Calculated properties

crystal; space group; system; experiment; functional; remark; volume [Å^3/atom]
InAl2GaAs3Sb; Cm; Cm chemical order, 46% hetero-pairs; -; DFT-r2SCAN; -; 25.7
ScCu3In2O6 (scandium copper indium oxide); C2/m; -0.8% biaxial strain parallel to (001); -; DFT-PBEsol; -; 13.2
Ga2NP; P3m1; -; -; PBE+D3; -; 15.8
NiSb (nickel antimonide); F-43m; -; NiSb (P63/mmc): volume 17.22 Å³/atom (diffraction); TPSS; -; 22.7
Co2Ni5Al7 intermetallic; P2/m; -1.2% biaxial strain parallel to (010); -; MEAM (force field); -; 11.8
cubic CsPbCl3; Pm-3m; -; volume 35.22 Å³/atom (diffraction); DFT-PBEsol; -; 35.4
CaMgCo2Al8 intermetallic; Cmmm; +1% biaxial strain parallel to (001); -; PET-OMat-S (machine-learned potential); -; 18.0
Pb2ZrTiO6 (lead zirconium titanium oxide); P4/mmm; -; -; DFT (LDA); -; 12.8
HfZrO4 (hafnium zirconium oxide); P-4m2; -3% biaxial strain parallel to (100); -; WC; -; 10.6
W7Mo intermetallic; P-4m2; -0.8% strain applied along the [001] axis; -; DFT-PBE; -; 16.3
VTi3Si2Ge2; Pm; -2.4% biaxial strain parallel to (010); -; DFT-r2SCAN; -; 14.5
scheelite-type HfGeO4; -; at 20 GPa; HfGeO4 (I41/a) at ambient pressure: volume 10.34 Å³/atom (diffraction); DFT-r2SCAN; -; 9.6
BeVMn intermetallic; Ama2; -; -; DFT-PBEsol; -; 10.4
monoclinic NaNiO2; -; -; volume 9.98 Å³/atom (diffraction); MACE-MPA-0 (machine-learned potential); -; 10.3
Pt2AgCu5 intermetallic; Cmmm; +0.75% biaxial strain parallel to (010); -; DFT-PBEsol; -; 13.0
Ga3AlP4 (gallium aluminum phosphide); P3m1; -; -; DFT-PBEsol; -; 20.2
Ge3In2O6; I4/mmm; -; -; DFT-r2SCAN; -; 14.4
BaSnHf2O6; P4/mmm; -; -; DFT-PBEsol; -; 14.0
Cr9GaGeSi; Pmm2; -; -; DFT-PBE; -; 11.9
NaCl-type CsBr; -; at 3 GPa; -; DFT-PBE; -; 42.2
Li2CuN (lithium copper nitride); P3m1; +3% strain applied along the [11-20] axis; -; DFT-PBE; -; 11.5
Ti4S5Se3; P3m1; P3m1 chemical order, 15% hetero-pairs; -; GFN1-xTB (tight binding); doubtful: it relaxed to a cell whose proportions differ from the given one's by over 8%; 17.9
FeCo3PtNi3; P4mm; +1% uniaxial strain along [001]; -; PET-OMat-S (machine-learned potential); -; 11.6
AuCoPtSn intermetallic; F-43m; -; -; DFT-PBE; -; 16.7
CuIn4; C2/m; at 3 GPa; -; DFT-PBEsol; -; 21.2
Ba4CaO5 (barium calcium oxide); I4/mmm; -; -; WC; -; 19.5
Y6InAlN8; C2/m; -0.75% uniaxial strain along [100]; -; DFT-r2SCAN; -; 13.5
SrNi2As2 (strontium nickel arsenide); P4/nmm; -; -; SevenNet-l3i5 (machine-learned potential); -; 17.6
CsCu2Cl3 (cesium copper chloride); Cmcm; -; volume 26.32 Å³/atom (diffraction); DFT-r2SCAN; -; 26.3
Zn2SSe; Cm; -; -; DFT-PBEsol; -; 20.7
Ba2SrZr2SnO9; P3m1; at 16 GPa; -; DFT-PBE; -; 13.5
zeta phase FeZn13; -; +0.5% biaxial strain parallel to (001); unstrained FeZn13 (C2/m): volume 14.66 Å³/atom (293 K, diffraction); DFT-r2SCAN; -; 14.0